How well do first-principles methods describe C6H9CdCl2N3S (P-1)?

### Volume
| source | value | notes |
|---|---|---|
| r2SCAN+rVV10 | 11.79 Å³/atom | calculated |
| PET-OMAD-S+D3(BJ) (machine-learned potential) | 11.39 Å³/atom | calculated |
| HSE06+D3(BJ) | 11.92 Å³/atom | calculated |
| HSE06+D3 | 12.19 Å³/atom | calculated |
| rVV10 | 11.92 Å³/atom | calculated |
| LDA | 11.03 Å³/atom | calculated |
| PET-OMat-S+D3(BJ) (machine-learned potential) | 12.12 Å³/atom | calculated |
| r2SCAN+D3(BJ) | 11.89 Å³/atom | calculated |
| experiment | 12.17 Å³/atom | 150 K, diffraction |